| compound | symmetry | case | theory | remark | result | observed |
|---|---|---|---|---|---|---|
| Ga₆Te₃SeS₂ | Cm | Sn_Ga center (site 4 of 6), 1 in 18 | LDA | doubtful: it includes the strain energy of another functional's geometry | ΔE_sub 1.11 eV | - |
| Zr₂TaSe₆ | P1̄ | - | r2SCAN | - | density of states within about 0.4 eV of the Fermi energy 0.330 states/eV per atom | - |
| Ba₈SrPt₄ | P1̄ | neutral Baᵢ center, 26-atom cell, from the pure elements | r2SCAN | - | formation energy 0.87 eV | - |
| PuCl₃ | P6₃/m | - | MS0 | doubtful | density of states within about 0.2 eV of the Fermi energy 1.561 states/eV per atom; spin polarisation in the vicinity of the Fermi level 100 % | - |
| Pb₅SSe₂Te₂(1 0 0) surface | Imm2 | 8.8 Å film | MACE-MPA-0 (machine-learned potential) | - | γ_surf 0.19 J m-2 | - |
| ZrTi₄Ir(0 1 0) surface | C2/m | 9.0 Å film | HSE12 | doubtful: it includes the strain energy of another functional's geometry | γ_surf 2.04 J m-2 | - |
| Bi3Se4 | R-3m | - | rev-vdW-DF2 | - | formation energy -0.32 eV per atom | formation enthalpy -204.5 kJ/mol (powder, 298 K, EMF of concentration cells) |
| KPtO6I | P312 | (11-20) surface, 5.2 Å film | HSE06 | - | ionization potential (IP) 7.15 eV | - |
| Cd3Hg2S4Te | Imm2 | (010) surface, 8.5 Å film | HSE06 | - | γ_surf 0.25 J m-2 | - |
| AuIn | - | (001) slab, about 13 Å thick, with Sn for the outermost In | r2SCAN | doubtful | density of states within about 0.2 eV of the Fermi energy 0.391 states/eV per atom | - |
| Y₂PTe | P6₃/mmc | Ta_Y center, 1 in 16 | AM05 | doubtful: it includes the strain energy of another functional's geometry | ΔE_sub 2.97 eV | - |
| LaNiAl₄Ge₂ | R3̄m | - | HSE06 | doubtful: it includes the strain energy of another functional's geometry | formation energy -0.58 eV per atom | - |
| Ir₃RhIn₄(1 0 0) surface | I4/mmm | 11.4 Å film | HSE06 | doubtful: it includes the strain energy of another functional's geometry | γ_surf 1.19 J m-2 | - |
| Sr₃Ca₅(112̄0) surface | R3̄m | 6.0 Å film | PBEsol | - | γ_surf 0.53 J m-2 | - |
| Nb5Ir4Zn | P4/mmm | Ta substituting for Nb (site 2 of 3), 1 in 20 | BEEF-vdW | doubtful: it includes the strain energy of another functional's geometry | ΔE_sub -0.07 eV | - |
| Cs₂AuH₅(1 0 0) surface | I4mm | 15.5 Å film | HSE06 | - | ionization potential (IP) 3.61 eV | - |
| La2Ni | C2/m | - | PBEsol | - | lowest zone-center optical phonon frequency (negative if imaginary) 48.13 cm^-1 | - |
| Zr2CuS4 | I41/amd | Cd substituting for Cu, 1 in 4 | optPBE-vdW | - | ΔE_sub 0.47 eV | - |
| Ag₁₂In₆Sn | R3̄ | neutral Sn_Ag center (10-fold site), 38-atom cell | r²SCAN+D3(BJ) | - | density of states within about 0.4 eV of the Fermi energy 0.279 states/eV per atom | - |
| Rb3NbSe3Te | R3m | neutral Nb-on-Te antisite, 32-atom cell | SCAN+rVV10 | - | calculated largest energy gap near the Fermi level 0.764 eV; calculated energy gap between occupied and unoccupied states 0.764 eV | - |
| IrRh2Al3 | P4/mmm | (101) surface, 11.3 Å film | r2SCAN | - | workfunction 3.93 eV | - |
| Cs₂PbCl₂At₂(1 0 0) surface | I4/mmm | 5.7 Å film | HSE06 | - | ionization potential (IP) 5.83 eV | - |
| TiAl₅ | C2/m | In_Al center (site 1 of 3), 1 in 30 | r2SCAN | - | density of states within about 0.4 eV of the Fermi energy 0.590 states/eV per atom | - |
| Hf₆CuTe₂ | P6̄2m | - | LDA | - | density of states within about 0.4 eV of the Fermi energy 0.608 states/eV per atom | - |